trigonal TiSi₂C₃ (space group #156)
functional: r2SCAN+rVV10
atomic volume: 10.6 A^3/atom

cubic ordered Sn₀.₁₂₅Si₀.₈₇₅ (space group #215)
functional: LDA
atomic volume: 21.1 A^3/atom

monoclinic ordered MgTe₀.₂₅Se₀.₂₅S₀.₅ (space group #8)
functional: revPBE
atomic volume: 27.6 A^3/atom

cubic Fe (space group #225)
functional: PET-OMat-S (machine-learned potential)
atomic volume: 10.3 A^3/atom
observed: volume = 11.58 Å³/atom (diffraction)

tetragonal Pb₃C₂Ge (space group #119)
functional: PET-OMat-S (machine-learned potential)
atomic volume: 23.6 A^3/atom

cubic Rb₂TlBiCl₆ (space group #225)
functional: PBEsol
atomic volume: 35.8 A^3/atom

Zr2WMoS8 (space group P3m1), at 2 GPa
functional: PBE+D3(BJ)
atomic volume: 18.6 A^3/atom

tetragonal Mg₅Zn₂O₇ (space group #139)
functional: PBE
atomic volume: 9.8 A^3/atom

Si3Ge2Sn (space group P3m1), +2.4% biaxial strain in the (10-10) plane
functional: GFN1-xTB (tight binding)
atomic volume: 24.8 A^3/atom

monoclinic BaZnOSe (space group #6)
functional: SevenNet-l3i5 (machine-learned potential)
atomic volume: 23.3 A^3/atom

orthorhombic W₃SnSe₈ (space group #25)
functional: rev-vdW-DF2
atomic volume: 22.7 A^3/atom

tetragonal NiSi₂ (space group #140), +1.6% biaxial strain in the (001) plane
functional: GFN1-xTB (tight binding)
atomic volume: 14.7 A^3/atom
observed: unstrained NiSi2 (Fm-3m): volume = 13.17 Å³/atom (diffraction)